Calculated properties

Formula; Space group; System; Theory; Remark; Result; measured
monoclinic Mn2HF3; P2/m; -; r2SCAN+U; -; "shear modulus 29 GPa; modulus of elasticity in tension 78 GPa"; -
orthorhombic Ag3PTe4; Pmn2_1; -; r2SCAN+rVV10; -; calculated EP at the smallest direct gap 1.46 eV; -
Th3P4-type Th3As4; -; temperature: 300; r2SCAN; -; "largest eigenvalue of κ_lat (r2SCAN, phonon BTE, T = 300 K) 3.30 W m-1 K-1; isotopically pure average lattice thermal conductivity at 300 K (r2SCAN, BTE) 3.30 W m-1 K-1; Γ_4ph/Γ_total of heat-carrying phonons at 300 K (r2SCAN, BTE) 3.8 %; r2SCAN BTE mean free path Λ50 at 50% thermal conductivity accumulation at 300 K 29.3 nm; κ_lat along the a axis at 300 K from the phonon Boltzmann equation in r2SCAN 3.30 W m-1 K-1; b-axis lattice thermal conductivity at 300 K from the Boltzmann transport equation with r2SCAN 3.30 W m-1 K-1"; thermal conductivity = 5.44 W/(m K)
LiGa2; Imma; -; r2SCAN; -; bulk modulus B0 47 GPa; -
BaAcN4; C2/m; -; r2SCAN; -; "maximum magnetic moment on an individual atom 0.22 μB; μ_0M_s 0.00 T; Fermi-level spin polarization magnitude 0.00 %; energy of the lowest non-ferromagnetic order relative to the ferromagnetic state -14 meV per magnetic atom"; -
NiMn(BO3)2; R-3; start: r²SCAN; G₀W₀@r2SCAN; -; "G₀W₀(r²SCAN) bandgap 2.92 eV; G0W0/r2SCAN lowest spin-allowed direct bandgap 3.02 eV; energy separation between spin-up and spin-down conduction band edges from one-shot GW on r2SCAN 0.22 eV; valence band edge spin splitting (G0W0 on r2SCAN) 0.37 eV"; -
orthorhombic In4Ta4MoSe10; Amm2; -; rev-vdW-DF2; -; total magnetic moment per atom 0.00 μB/atom; -
rhombohedral Ti3Mo4C7; R-3m; -; r2SCAN with the coupling to phonons; -; electronic specific heat coefficient γ calculated with r2SCAN 6.19 mJ/(mol K²); -
hexagonal Ta2CAs; P6_3/mmc; -; r2SCAN; -; bulk modulus B0 232 GPa; -
triclinic Li2Y2MgHfZr3N8; P1; -; r2SCAN; -; "mass per unit volume 5.74 g/cm^3; energy relative to the most stable decomposition products 149 meV atom⁻¹; E_coh per atom 5.97 eV atom⁻¹; density of states at the Fermi energy 0.03 per eV per atom"; -
cubic Cd4As2Br3; Pa-3; -; r2SCAN+rVV10; -; average volume per atom 27.9 Å³/atom; volume = 27.95 Å³/atom (150 K, diffraction)
monoclinic Sn2As5; C2/m; -; r2SCAN; -; calculated minimum direct band gap 0.33 eV; -
tetragonal Fe2CoRh; P4/mmm; -; r2SCAN; -; calculated VBM–CBM gap 0.00 eV; -
(1 0 0)-oriented orthorhombic Ag3SnGe3SiP6 surface; Fmm2; -; r2SCAN+rVV10; -; surface energy σ 1.06 J/m^2; -
tetragonal CuIn5Se8; P-42m; -; r2SCAN+rVV10; -; formation enthalpy -0.63 eV atom⁻¹; -
(1 1 1)-oriented monoclinic PbSiF6 surface; C2/c; -; r2SCAN+rVV10; -; surface energy σ 0.35 J/m^2; -
GeV3O9; Cc; -; r2SCAN+U with independent particles and r2SCAN+U's gap, where absorption reaches 1 per μm; by direct transitions alone, 0.12 eV above the indirect gap; photon energy at α = 1 × 10⁴ cm⁻¹ 0.91 eV; -
rhombohedral Li6VSe4Br3; R3; temperature: 300; Boltzmann equation in the hybrid HSE06; -; "average lattice thermal conductivity at 300 K from the Boltzmann transport equation (HSE06) 2.18 W m-1 K-1; κL along the lowest-κ direction at 300 K (HSE06, BTE) 2.17 W m-1 K-1; highest-to-lowest directional ratio of lattice thermal conductivity κl at 300 K obtained by solving the BTE with HSE06 1.02; mode-averaged phonon linewidth normalized by frequency at 300 K with the HSE06 hybrid functional 3.3 %; ratio of coherences' conductivity κC to total lattice thermal conductivity at 300 K (Boltzmann equation, HSE06) 7.25 %"; -
tetragonal TaNbMn2Co4; P4/mmm; -; r2SCAN; -; formation enthalpy -0.26 eV atom⁻¹; -
(2 1 0)-oriented cubic CsTlBr3 surface; Fm-3m; -; r2SCAN+rVV10; -; surface energy σ 0.22 J/m^2; -
orthorhombic Sr11GaBi6Sb3; Iba2; -; r2SCAN+rVV10; -; bulk modulus B0 34 GPa; -
rhombohedral NaSn2As2; R-3m; -; r2SCAN+rVV10; -; "current spin polarization P (majority minus minority) 0.00 %; RMS Fermi velocity vF,rms 4.84 10⁵ m/s; lowest Drude plasma frequency in any crystal direction 1.97 eV; ρ0λ 33.9 10⁻¹⁶ Ω m²; ρλ figure of merit along the optimum axis 28.4 10⁻¹⁶ Ω m²; resistivity scaling figure of merit ρ0 × λ (worst axis) 55.2 10⁻¹⁶ Ω m²"; -
rock-salt YP; Fm-3m; -; r2SCAN; -; average volume per atom 22.9 Å³/atom; volume = 22.57 Å³/atom (diffraction)
KAuAl2Te3Se; I41/acd; -; HSE06; -; calculated minimum direct band gap 2.37 eV; -